Simulation summary

At the r2SCAN meta-GGA level, La2CuAsS5 [Cmc21] shows a shear modulus of 18.0 GPa, a modulus of elasticity of 49.5 GPa, a Poisson's ratio of 0.38, a mass per unit volume of 4.79 g/cm³, a bulk modulus under hydrostatic loading of 63.8 GPa and an A^U of 2.2.
At the r2SCAN shifted to the HSE06 gap level, TlCr2PaO8 [C2/m] shows a static refractive index n(0) of 2.03, a high-frequency dielectric constant of 4.12, an index of refraction at 589 nm of 2.20, a long-wavelength Δn of 0.101, an optical birefringence at 589 nm of 0.129 and an optical absorption edge at 1 μm⁻¹ (direct transitions only) of 2.35 eV.
According to r2SCAN meta-GGA, KEuFeH6 [F-43m] has a saturation magnetic polarisation J_s of 0.67 T.
At the r2SCAN meta-GGA level, Zr3Al3C [Fd-3m] shows an average Bader charge of Zr of 1.36 e, an average Bader charge of Al of -0.64 e and an average Bader charge of C of -2.16 e.
According to r2SCAN meta-GGA, Y5Mg16Cu5 [Cmcm] has a shortest Mg–Cu distance of 2.68 Å, a shortest Y–Cu distance of 2.96 Å and a first-neighbor distance r(Mg–Mg) of 2.98 Å.
At the r2SCAN meta-GGA level, BaCuF5 [C2/m] shows a mean Bader atomic volume of barium of 22.2 Å³, a mean Bader atomic volume of copper of 7.1 Å³ and a mean Bader atomic volume of fluorine of 13.1 Å³.
According to r2SCAN meta-GGA, Tl2PdF4 [I4/mmm] has an effective mass of electrons of 2.90 m0.
According to r2SCAN+rVV10, Fr2PCl5 [I4mm] has a mean atomic volume of 34.3 Å³ per atom.
According to r2SCAN shifted to the HSE06 gap, Rb2LiMnH6 [P-3m1] has a refractive index at 589 nm (E ⊥ c) of 1.68 and a n (E ∥ c, λ = 589 nm) of 1.71.
At the r2SCAN+rVV10 level, Tl2PdI2Br4 [C2/m] shows a hole effective mass at 11° from the normal to the ab plane of 0.99 m0, a b-axis hole effective mass of 1.3 m0 and a m_h at 11° to [100] of 2.0 m0.
According to r2SCAN shifted to the HSE06 gap, NaIn(TeO3)2 [Pbca] has an optical absorption edge at 1 μm⁻¹ (direct transitions only) of 4.59 eV, a computed onset–gap separation (E_onset − E_gap) of 0.25 eV, an optical absorption edge at 10 μm⁻¹ (direct transitions only) of 4.80 eV, an α_dir(589 nm) of 0.00 per μm and an ideal solar cell efficiency for a 0.5 μm thick absorber with direct absorption only of 0.0 %.
According to r2SCAN meta-GGA, trimolybdenum heptaantimonide (Mo3Sb7) [Im-3m] has a volume-normalized absorption cross section of a small nanosphere in water (400–700 nm) of 6.1 μm²/μm³ and a volume-normalized absorption cross section of a small nanosphere in water (700–1350 nm) of 2.5 μm²/μm³.
According to r2SCAN meta-GGA, Ni2CoTe2 [Ibam] has a spectral width of the hyperbolic regime of 0.00 eV and a mean imaginary dielectric constant ε₂ due to interband transitions at wavelengths of 800 to 2500 nm of 40.
At the r2SCAN meta-GGA level, YScZn2Sn2 [P63/mmc] shows a λ_dip (reflectance) of 410 nm and a dip reflectivity R_dip of 45 %.
According to r2SCAN meta-GGA, Sn3PS4F3 [R3] has an elastic tensor component C15 of 0.2 GPa.
At the r2SCAN meta-GGA level, BaSrZn2Si2 [P-3m1] shows an occupation n_5p per Ba atom of 6.0, a Ba 5p-band center vs. E_F (occupied states) of -13.72 eV, an occupation n_3d per Zn atom of 10, a Zn 3d-band center vs. E_F (occupied states) of -7.42 eV, an occupation n_3p per Si atom of 4.2 and a Si 3p-band center vs. E_F (occupied states) of -1.86 eV.
According to r2SCAN meta-GGA, NbVMnNi9 [R3m] has a V_zz at the Nb nucleus of -3.10 ×10²¹ V/m², an EFG asymmetry parameter η at the Nb site of 0.00, an unsigned quadrupole coupling constant (QCC) of Nb of 24.0 MHz, a max. NQR freq. (Nb) of 3.99 MHz, a V_zz at the V nucleus of -1.83 ×10²¹ V/m² and an EFG asymmetry parameter η at the V site of 0.00.
At the r2SCAN meta-GGA level, CsRbSb2O4 [C2] shows an electron effective mass along the b axis of 0.82 m0, an effective mass m_n* for electrons 6° away from the c axis of 1.1 m0 and an effective mass of electrons at an angle of 6° to the normal of the (100) plane of 2.3 m0.
At the r2SCAN meta-GGA level, Y2Co3NiP4 [P-4m2] shows a mean Bader atomic volume of yttrium of 13.6 Å³, a mean Bader atomic volume of cobalt of 11.6 Å³, a mean Bader atomic volume of nickel of 12.2 Å³ and a mean Bader atomic volume of phosphorus of 16.1 Å³.
At the r2SCAN meta-GGA level, EuSi6 [Cmcm] shows a shear modulus of 47.8 GPa, a modulus of elasticity of 120 GPa, a Poisson's ratio of 0.26, a mass per unit volume of 4.04 g/cm³, a bulk modulus under hydrostatic loading of 82.0 GPa and an A^U of 0.65.
At the r2SCAN meta-GGA level, YGeS [P4/nmm] shows a color coordinate L* of 76, a CIE a* of 0.00, a CIELAB b* (+ yellow, − blue) of 21 and a chroma (C*_ab) of 21.
According to r2SCAN meta-GGA, CaMg2Au3 [P4/mmm] has a shortest Mg–Au distance of 2.82 Å and a shortest Ca–Au distance of 3.14 Å.
Measurements on Sr4Ti3O10 (I4/mmm) find a band gap of 3.39 eV (film, 49.3 nm, in the basal plane, ellipsometry and reflectivity). At the HSE06 hybrid DFT level, Ruddlesden–Popper Sr4Ti3O10 shows a computed E_g of 3.36 eV.
According to r2SCAN+rVV10, KCaAsO4·8H2O [Amm2] has an unsigned quadrupole coupling constant (QCC) of Ca of 1.62 MHz, a max. NQR freq. (Ca) of 0.341 MHz, a V_zz at the As nucleus of 1.61 ×10²¹ V/m², an EFG asymmetry parameter η at the As site of 0.07, an unsigned quadrupole coupling constant (QCC) of As of 12.1 MHz and a max. NQR freq. (As) of 6.04 MHz.